First-principles data

Compound; Symmetry; observed; Method; R2SCAN gap with the coupling [eV]
triclinic Sb₂XeF₁₄; P-1; -; r2SCAN with spin–orbit coupling; 3.15
AcScMoO6; P312; -; r2SCAN with spin–orbit coupling; 2.82
monoclinic Na₃Mg₂PaTe₆; C2/m; -; r2SCAN with spin–orbit coupling; 1.10
monoclinic FrRbVS₃; C2/m; -; r2SCAN with spin–orbit coupling; 0.90
monoclinic TlYGeS₄; P2₁/m; -; r2SCAN with spin–orbit coupling; 2.23
monoclinic YCuS₂; P2/m; -; r2SCAN with spin–orbit coupling; 1.39
orthorhombic distrontium silicide; -; -; r2SCAN with spin–orbit coupling; 0.63
tetragonal LaPO₄ (lanthanum phosphate); I4₁/a; LaPO4 (P21/c): optical gap 8.0 eV (host exciton creation energy near 10 K); r2SCAN with spin–orbit coupling; 5.02
triclinic C₄H₆CdO₆; P-1; -; r2SCAN with spin–orbit coupling; 3.16
trigonal SnGe₂Te₃; P-3m1; -; r2SCAN with spin–orbit coupling; 0.00
orthorhombic SrY₂Se₄; Cmcm; -; r2SCAN with spin–orbit coupling; 1.29
triclinic C₆H₈Na₂O₁₁S₂; P-1; -; r2SCAN with spin–orbit coupling; 3.52
trigonal AlSnSbO₆; P-31c; -; r2SCAN with spin–orbit coupling; 2.51
NbRuSb half-Heusler; -; -; r2SCAN with spin–orbit coupling; 0.55
tetragonal Rb₂SeBr₄; I4/mmm; -; r2SCAN with spin–orbit coupling; 2.03
metavariscite (AlPO₄·2H₂O); -; -; r2SCAN with spin–orbit coupling; 6.39